SmLaRh2Cu2 (No. 44) by DFT (PBEsol) → magnetic moment 0.96 Bohr magnetons per atom
ZrTiFeCo3 (No. 164) by DFT (PBE) → E_f -0.30 eV/atom
3C-SiC (F-43m) by PBEsol+D3(BJ) → calculated E_gap 1.24 eV [lab value: band gap = 2.36 eV (3C, 300 K)]
Sc5AlN6 (No. 12), +1.5% strain applied along the [100] axis by DFT (r2SCAN) → a-axis length 16.53 Å, unit-cell parameter b 3.136 Å, c-axis lattice parameter 5.443 Å, calculated density 4.198 g/cc, average nearest-neighbor distance 2.194 Å, minimum first-shell distance around Sc 2.205 Å
Zn2C (No. 58) by PBEsol+D3(BJ) → average DOS within approximately ±0.2 eV of the Fermi level 0.102 states/eV per atom
NiAgCu2 (No. 166) by DFT (PBEsol) → E_f 0.12 eV/atom
Sr3FeN3 (No. 176), lattice parameters set to Ba3FeN3 values by DFT (PBE) → calculated E_gap 0.00 eV
Ba2ZrTiO6 (P4mm) by SevenNet-0 (machine-learned potential) → E_f -3.18 eV/atom
InAl2Sb3 (No. 1), +4.5% strain applied along the [001] axis by DFT (PBE) (remark: doubtful: it relaxed to a cell whose proportions differ from the given one's by over 8%) → cell volume per atom 32.8 Å3/atom
HfZrO4 (P-4m2), +0.8% biaxial strain in the (110) plane by GW (G0W0@PBE) → calculated E_gap 5.89 eV
Cd5HgSe6 (No. 8), +2.4% strain applied along the [100] axis by Stillinger-Weber (force field) → cell volume per atom 28.1 Å3/atom
Pb2ZrTiO6 (No. 123), P = 5 GPa by DFT (PBEsol) → (V − V0)/V0 -2.635 %
GaB2N2P (No. 38) by rVV10 → calculated lowest direct band-gap energy E_dir 1.127 eV
CaMgC2O6 (No. 148), lattice parameters set to CaCdC2O6 values by DFT (PBEsol) → calculated E_gap 4.90 eV
TiCo6Ge3Si3 (No. 187), P = 6 GPa by DFT-LDA → magnetic moment 0.00 Bohr magnetons per atom
LiFePO4 (No. 62), +1.5% strain applied along the [100] axis by DFT (PBEsol) (remark: not the ground state) → magnetic moment 0.57 Bohr magnetons per atom [lab value: unstrained LiFePO4 (orthorhombic olivine, Pnma): saturation moment per atom = 0.6286 μB (single crystal, in a saturating field, 5 K, pulsed-field magnetization)]
B7N6P (No. 119) by revPBE+D3(BJ) → average DOS within approximately ±0.4 eV of the Fermi level 0.029 states/eV per atom
LiBaAs (P-6m2), -1.2% biaxial strain in the (0001) plane by DFT (PBE) → lowest optical phonon frequency at Γ (imaginary shown as negative) 79.06 1/cm
CdPb3Cu2O6 (P4mm) by DFT-LDA → calculated E_gap 0.00 eV
hexagonal Mg2Ni (P6222), at 5 GPa by DFT (PBE) → (V − V0)/V0 -6.412 %
GePbCSn (No. 25) by DFT (r2SCAN) (remark: doubtful: it relaxed to a cell whose proportions differ from the given one's by over 8%) → average DOS within approximately ±0.2 eV of the Fermi level 0.237 states/eV per atom, mean Fermi velocity ⟨vF⟩ 6.787 10⁵ m/s
HfSiC2 (R3m) by DFT (PBEsol) (remark: without LO-TO splitting) → highest Γ-point phonon frequency 776 1/cm
LaSi2TaO8 (No. 119), P = 2.5 GPa by DFT (r2SCAN) → lowest optical phonon frequency at Γ (imaginary shown as negative) 80.45 1/cm
GeS (P63mc) by rev-vdW-DF2 → calculated density 3.444 g/cc, average nearest-neighbor distance 2.478 Å, a-axis length 4.578 Å, c-axis lattice parameter 5.562 Å, shortest interatomic distance involving Ge 2.478 Å [lab value: GeS (amorphous): density = 3.31 g/cm³ (freshly precipitated powder)]